Computed values

LDA run on NdZn₂Si₂ (space group I4/mmm), at 2 GPa finished: net magnetic moment μ = 0.71 μB/atom
CHGNet 0.3.0 (machine-learned potential) run on Li₂BiNbO₆ (space group R3) finished: compression modulus = 95 GPa
PBEsol run on BaYMn₂O₅ (space group P4/mmm), +1.2% uniaxial strain along [001] (remark: not the ground state) finished: volume = 12.4 Å^3/atom; vs experiment: unstrained BaYMn2O5 (P4/nmm): volume 13.08 Å³/atom (diffraction)
PBEsol run on B2PN, sheet, +3% biaxial strain in its plane finished: strain energy per atom = 44.91 meV per atom, average in-plane stress (tensile positive) = 6.346 N/m